First-principles data

| compound | symmetry | expt. | theory | cell volume per atom [A^3/atom] |
|---|---|---|---|---|
| trigonal Ba2SnTe3 | #164 | - | r2SCAN+rVV10 | 39.4 |
| Li4CuZnO4 | Imm2 | - | r²SCAN | 9.4 |
| tetragonal YFeI | #129 | - | r2SCAN+rVV10 | 26.1 |
| trigonal magnesium molybdate | #152 | MgMoO4 (C2/m): volume = 13.23 Å³/atom (293 K, diffraction) | r2SCAN+U | 19.8 |